## SnGeBi$_{4}$Te$_{8}$ in C2/m, two-dimensional crystal, N = 2 layers
r²SCAN+rVV10 results
mean nearest-neighbour distance: 3.039 Å
vertical height h between the lowest and highest atoms: 25.20 Å
average layer-to-layer distance: 14.08 Å

## Cd$_{2}$SSe in R3m, neutral point defect $\mathrm{V_{Se}}$, 28-atom host supercell, chemical potentials taken from the elemental phases
MACE-MPA-0 (machine-learned potential) results
defect formation enthalpy ΔH$_{f}$: 2.4 eV

## YSc$_{3}$InN$_{5}$ in Cm, neutral point defect $\mathrm{V_{Sc}}$ (site 3 of 3), 30-atom simulation cell
DFT (PBEsol) results
remark: doubtful
total magnetization of the cell: 0.230 μB
maximum local spin moment: 0.028 μB

## SiGe in R3m, neutral point defect $\mathrm{Si_{i}}$, +0.5% biaxial strain in the (0001) plane (cubic {111}), 32-atom supercell, Si-rich conditions
r2SCAN meta-GGA results
remark: doubtful: it includes the strain energy of another functional's geometry
defect formation enthalpy ΔH$_{f}$: 4.2 eV

## MgZn$_{4}$S$_{5}$ in R3m, (11$\bar{2}$0) face, 7.8-Å-thick slab
DFT-LDA results
calculated bandgap: 2.8 eV

## ScSbSeTe$_{2}$ in Cm, two-dimensional crystal, 1L nanosheet
PET-OMAD-S+D3(BJ) (machine-learned potential) results
energy of cleavage: 0.7 J/m²

## NiIn2 in Fm-3m, neutral In vacancy, 24-atom cell, Ni-rich
optB88-vdW results
remark: doubtful: it includes the strain energy of another functional's geometry
defect formation enthalpy ΔH$_{f}$: 1.3 eV

## MgPb in Pmma, (100) face, 16.0-Å-thick slab
DFT (PBEsol) results
mean nearest-neighbour distance: 3.181 Å
vertical distance between the film's topmost and bottommost nuclei: 13.31 Å
shortest nearest-neighbor distance: 3.179 Å

## CuPt-ordered InGaSb2 in R3m, (11-20) surface, 4.4 Å film
DFT-LDA results
mean nearest-neighbour distance: 2.625 Å
vertical distance between the film's topmost and bottommost nuclei: 2.990 Å
shortest nearest-neighbor distance: 2.574 Å

## Cu$_{4}$InGa$_{3}$O$_{8}$ in C2/m, neutral point defect $\mathrm{V_{Ga}}$ (site 1 of 2), 32-atom simulation cell
r²SCAN+D4 results
calculated largest eigenvalue gap in the neighborhood of the Fermi level: 0.815 eV
calculated energy gap between occupied and unoccupied states: 0.000 eV

## KHg2 in Imma, (110) surface, 9.0 Å film
revPBE results
remark: doubtful
mean density of states in a window of roughly ±0.2 eV centred on E$_{F}$: 0.333 states/eV per atom

## Sc$_{3}$Ga$_{2}$AlN$_{6}$ in Cm, neutral point defect $\mathrm{V_{Sc}}$ (site 1 of 3), 36-atom simulation cell
r2SCAN meta-GGA results
average outward displacement of the defect's nearest neighbors: 0.155 Å
max. displacement of host atoms: 0.250 Å

## CaN$_{2}$ in I4/mmm, (100) face, 7.2-Å-thick slab
DFT (PBE) results
surface energy σ: 0.5 J/m²

## PdSeO$_{3}$ in P2$_{1}$/m, two-dimensional crystal, N = 2 layers
HSE06@PBE results
calculated bandgap: 2.5 eV
expt.: PdSeO3 (P21/m): optical gap 2.71 eV (nanostructure, 2 layers, UV-vis absorption)

## IrRuO4 in Cmmm
SevenNet-l3i5 (machine-learned potential) results
modulus of rigidity (Hill average): 73.58 GPa
Young's modulus (Voigt–Reuss–Hill average): 201.4 GPa
highest phonon frequency at q = 0 for the cell used in the calculation: 627.8 cm⁻¹
ν$_{H}$: 0.369
longitudinal sound velocity v$_{l}$ (polycrystalline): 6.258 km/s
polycrystalline transverse sound velocity: 2.855 km/s

## Ta2WRu in P4/mmm, (110) surface, 11.2 Å film
DFT (PBEsol) results
mean nearest-neighbour distance: 2.673 Å
vertical distance between the film's topmost and bottommost nuclei: 8.912 Å
shortest nearest-neighbor distance: 2.574 Å